[PBE] intermetallic Fe8Co7Ni [P4/mmm], -0.5% biaxial strain in the (001) plane: cell volume per atom = 11.5 A^3/atom
[PBEsol] Pd2CoNiGe2 [P-6m2]: cell volume per atom = 12.9 A^3/atom
[PET-OMat-S (machine-learned potential)] silicon carbide (SiC) [P-6m2]: cell volume per atom = 11.1 A^3/atom; vs experiment: SiC (24-layer polytype, R3m): volume 10.37 Å³/atom (diffraction)
[r2SCAN] Sn4Se5S3 [Cm], -1% biaxial strain in the (010) plane: cell volume per atom = 25.5 A^3/atom
[PET-MAD-S 1.6 (machine-learned potential)] Na2KScF6 [Fm-3m]: cell volume per atom = 17.4 A^3/atom
[PET-OMAD-S (machine-learned potential)] ScAlN2 [R-3m]: cell volume per atom = 9.7 A^3/atom
[r2SCAN] NbHf3O8 (niobium hafnium oxide) [P2/m], +2% uniaxial strain along [010]: cell volume per atom = 12.4 A^3/atom
[SevenNet-0 (machine-learned potential)] ordered CdSe0.5S0.5 [P-4m2]: cell volume per atom = 28.1 A^3/atom